At the r2SCAN meta-GGA level, CaRu$_{2}$BGe$_{2}$ (space group P4/mmm, tetragonal) shows a mean density of states in a window of roughly ±0.4 eV centred on E$_{F}$ of 0.337 states/eV per atom.
At the HSE06 hybrid DFT level, V$_{6}$AlFeN$_{2}$ (space group Amm2, orthorhombic) shows a calculated band-gap energy of 0.0 eV.
According to DFT (PBEsol), Va$_{C}^{0}$ (site 6 of 8) in Zr$_{3}$Ta$_{5}$C$_{8}$ (space group Cm, monoclinic) (48-atom simulation cell) has a mean density of states in a window of roughly ±0.4 eV centred on E$_{F}$ of 0.269 states/eV per atom.
At the vdW-DF-cx level, Mn$_{Ru}$ in RuAl$_{2}$ (space group Fddd, orthorhombic) (substitution level 1/16) shows a calculated ε(lowest unoccupied) − ε(highest occupied) of 0.000 eV.
At the SevenNet-l3i5 (machine-learned potential) level, CoCu$_{2}$ (space group I4/mmm, tetragonal) shows a Hill-averaged shear modulus G$_{H}$ of 52.49 GPa, a Young's modulus (Voigt–Reuss–Hill average) of 144.1 GPa, a C$_{11}$ of 297.1 GPa, a C$_{12}$ of 85.11 GPa, a C$_{13}$ of 162.0 GPa and a C$_{33}$ of 295.8 GPa.
At the optB88-vdW level, Re$_{Mo}$ in NbMoGe$_{4}$ (space group C2/m, monoclinic) (substitution level 1/6) shows a mean density of states in a window of roughly ±0.4 eV centred on E$_{F}$ of 0.333 states/eV per atom.
According to r2SCAN meta-GGA, indium(III) sulfide (In$_{2}$S$_{3}$) (space group R$\bar{3}$c, rhombohedral) has a length of lattice vector a of 6.602 Å and a unit-cell parameter c of 17.73 Å. Experimentally, it has a = 6.561, c = 17.57 Å (diffraction).
At the r2SCAN meta-GGA level, a thin film exposing the (110) face of Ca$_{3}$SnSe$_{4}$ (parent-cubic {100} orientation, with a thickness of about 12 Å) shows an EA of 2.5 eV.
According to HISS+SOC, a (010)-oriented surface of WNiAl (space group Cmmm, orthorhombic) (slab thickness = 14.7 Å) has a calculated band-gap energy of 0.0 eV.
According to HSEsol, La$_{2}$RuIrP$_{2}$O$_{2}$ (space group P$\bar{4}$m2, tetragonal) has a mean density of states in a window of roughly ±0.4 eV centred on E$_{F}$ of 0.133 states/eV per atom.
At the rVV10 level, ordered W$_{0.5}$Mo$_{0.5}$Te$_{2}$ (space group Cmm2, orthorhombic) shows a V/N of 27 Å^3/atom.
According to HSE06 hybrid DFT, a (11$\bar{2}$0)-oriented surface of Mg$_{3}$Pd (space group P6$_{3}$/mmc, hexagonal) (slab thickness = 9.2 Å) (remark: doubtful: it includes the strain energy of another functional's geometry) has a specific surface energy of 0.9 J/m^2.
At the rVV10 level, Pt$_{3}$TeS$_{4}$Se (space group R3, rhombohedral) shows a lowest q = 0 optical phonon frequency ν$_{opt}$ (minus sign if imaginary) of 98.57 cm^-1.
According to MEAM (force field), a (10$\bar{1}$0)-oriented surface of Fe$_{4}$Co (space group P$\bar{3}$m1, trigonal) (slab thickness = 6.3 Å) has a specific surface energy of 2.1 J/m^2.
At the DFT-LDA level, I$_{Se}$ (site 6 of 6) in Hf$_{4}$SSe$_{6}$Te (space group P3m1, trigonal) (substitution level 1/24) shows a mean density of states in a window of roughly ±0.4 eV centred on E$_{F}$ of 0.223 states/eV per atom.
According to DFT (PBEsol), Te$_{I}$ in RbAgI$_{2}$ (space group I$\bar{4}$m2, tetragonal) (substitution level 1/18) has a total spin magnetic moment of the cell of 1 μ_B and a largest local spin magnetic moment μ$_{spin}$ of 0.362 μ_B.